Calculated properties

rock-salt SrS; PBEsol; static relative permittivity 11; vs observed: static permittivity 9.4
half-Heusler TiNiGe in F-43m; PBEsol; static relative permittivity 28
CuAg3I4 in P-43m; PBEsol (remark: doubtful); static relative permittivity 7
ordered Sn0.5Si0.5O2 in I41md; PBEsol; static relative permittivity 47
SrPbMo2O8 in I-4; PBEsol; static relative permittivity 18
GaAl2P2As in I-4m2; PBEsol; static relative permittivity 12
ordered ZnS0.5Se0.5 in P-4m2; PBEsol; static relative permittivity 10
rock-salt BaS, at 0.5 GPa; LDA; static relative permittivity 14; vs observed: BaS (Fm-3m) at ambient pressure: static permittivity 11.3
diamond cubic Si; PBEsol; static relative permittivity 13; vs observed: static permittivity 11.7 (diamond)
B1 MgSe, +5.4% shear strain between [110] and [001]; PBEsol; static relative permittivity 18
delafossite CuAlO2 in R-3m; PBEsol; static relative permittivity 9; vs observed: static permittivity 9.3 (single crystal, in the basal plane, infrared reflectance and fringe fit)
ordered CaTe0.25S0.75 in Pm-3m; PBEsol; static relative permittivity 15